formula; space group; system; theory; remark; result; observed
GaVF6; R-3, no. 148; +0.75% biaxial strain in the (0001) plane; PBEsol+U+SOC; -; "highest spin magnetic moment among all atomic sites 1.884 μB; maximum absolute site-resolved orbital moment m_orb 0.047 μB"; -
Cr2MnSe4; P-1, no. 2; -3% biaxial strain in the (001) plane; HISS; doubtful; "highest spin magnetic moment among all atomic sites 4.594 μB; total energy per atom referenced to zero strain 17.74 meV per atom; average in-plane stress (σxx + σyy)/2 (tensile > 0) -4.713 GPa"; -
CrPbF6; R-3, no. 148; on the lattice of CaCrF6; r2SCAN; doubtful: the cell isn't fully relaxed; highest spin magnetic moment among all atomic sites 1.726 μB; -
MoTlOCl4; C2; +0.75% biaxial strain in the (100) plane; optB86b-vdW+U; -; highest spin magnetic moment among all atomic sites 0.935 μB; -
orthorhombic copper metagermanate; -; -; PBEsol+SOC; not the ground state; "highest spin magnetic moment among all atomic sites 0.596 μB; maximum absolute site-resolved orbital moment m_orb 0.056 μB"; -
RhBaAsO6; P312, no. 149; -; PBEsol+SOC; -; "highest spin magnetic moment among all atomic sites 0.987 μB; maximum absolute site-resolved orbital moment m_orb 0.017 μB"; -
V2HfS6; P-31m, no. 162; -; HSE06+D3(BJ); -; highest spin magnetic moment among all atomic sites 1.045 μB; -
NiAlF6; R-3, no. 148; on the lattice of CrNiF6; HSE06; -; highest spin magnetic moment among all atomic sites 2.397 μB; -
SnRhMnTi; F-43m, no. 216; on the lattice of TiMnRhGe; PBEsol; -; highest spin magnetic moment among all atomic sites 0.000 μB; -
InGeCrF6; P3, no. 143; -1.5% uniaxial strain along [11-20]; TPSSh; -; highest spin magnetic moment among all atomic sites 2.845 μB; -
VTl2F4; I4/mmm; +0.8% biaxial strain in the (001) plane; HISS; -; "highest spin magnetic moment among all atomic sites 2.445 μB; total energy per atom referenced to zero strain 0.716 meV per atom; average in-plane stress (σxx + σyy)/2 (tensile > 0) 0.810 GPa"; -
ScSbNi2O6; R3; -1.5% biaxial strain in the (11-20) plane; PBEsol; not the ground state; "highest spin magnetic moment among all atomic sites 1.564 μB; total energy per atom referenced to zero strain 4.377 meV per atom; average in-plane stress (σxx + σyy)/2 (tensile > 0) -4.413 GPa"; unstrained ScSbNi2O6 (R3): ordered moment 1.72 μB (for Ni, 4 K, neutron powder diffraction)
manganous oxide; Cmc21, no. 36; -3% biaxial strain in the (001) plane, other dimensions held; r2SCAN+rVV10; -; "highest spin magnetic moment among all atomic sites 3.955 μB; total energy per atom referenced to zero strain 17.80 meV per atom; average in-plane stress (σxx + σyy)/2 (tensile > 0) -7.852 GPa"; unstrained MnO (Fm-3m): ordered moment 4.79 μB (for Mn)
NiYScSiO6; R3; -; LDA; -; highest spin magnetic moment among all atomic sites 1.539 μB; -
barium hexafluoroiridate(IV); R-3m, no. 166; -; AM05+SOC; -; "highest spin magnetic moment among all atomic sites 0.215 μB; maximum absolute site-resolved orbital moment m_orb 0.418 μB"; -
MnCa2O3; Immm, no. 71; -; PBEsol+SOC; -; "highest spin magnetic moment among all atomic sites 4.371 μB; maximum absolute site-resolved orbital moment m_orb 0.001 μB"; -
TaCrBa2SO5; I4mm, no. 107; -; HSE06; not the ground state; highest spin magnetic moment among all atomic sites 2.674 μB; -
copper(II) metasilicate; Pmma, no. 51; +1% biaxial strain in the (001) plane, other dimensions held; PBEsol+SOC; not the ground state; "highest spin magnetic moment among all atomic sites 0.634 μB; maximum absolute site-resolved orbital moment m_orb 0.066 μB"; -
Cu2BeMgF8; P-1, no. 2; -; BEEF-vdW; -; highest spin magnetic moment among all atomic sites 0.741 μB; -
VSrF6; R-3m, no. 166; -; AM05; -; highest spin magnetic moment among all atomic sites 0.938 μB; -
chromium silicon tritelluride; R-3, no. 148; +1.6% uniaxial strain along [1-100]; HISS; -; highest spin magnetic moment among all atomic sites 3.534 μB; unstrained CrSiTe3 (rhombohedral van der Waals layered, R-3): ordered moment 2.8 μB (single crystal, for Cr, 2 K, isothermal magnetization)
Mn2SrF6; P-31m, no. 162; -; r2SCAN; -; highest spin magnetic moment among all atomic sites 4.432 μB; -
V2CaO4; Fd-3m, no. 227; -; WC; -; highest spin magnetic moment among all atomic sites 1.513 μB; V2CaO4 (low-temperature monoclinic distorted CaFe2O4 type, P21/c): ordered moment 1.3 μB (single crystal, for V, 4.2 K, zero-field 51V NMR)
FeSr2O2F2; I4/mmm, no. 139; -3.6% uniaxial strain along [110]; HSE06; -; "highest spin magnetic moment among all atomic sites 3.551 μB; total energy per atom referenced to zero strain 12.67 meV per atom; axial stress under uniaxial loading (tensile positive) -7.556 GPa"; -